{"compound": "HfZrTi2Se8", "space_group": "C222, No. 21", "system": "(010) plane strained biaxially by -2.25%", "method": "PBEsol", "volume [Å³ per atom]": 23}
{"compound": "rutile SnO2", "space_group": "P42/mnm", "system": "-0.75% uniaxial strain along [001]", "method": "PBE", "volume [Å³ per atom]": 13, "measured": "unstrained SnO2 (P42/mnm): volume = 11.91 Å³/atom (diffraction)"}
{"compound": "LuTaO4", "space_group": "I-4m2", "method": "MACE-MPA-0 (machine-learned potential)", "volume [Å³ per atom]": 14, "measured": "LuTaO4 (P2/c): volume = 11.92 Å³/atom (diffraction)"}
{"compound": "TaSi", "space_group": "Fm-3m, No. 225", "method": "PBEsol", "volume [Å³ per atom]": 17}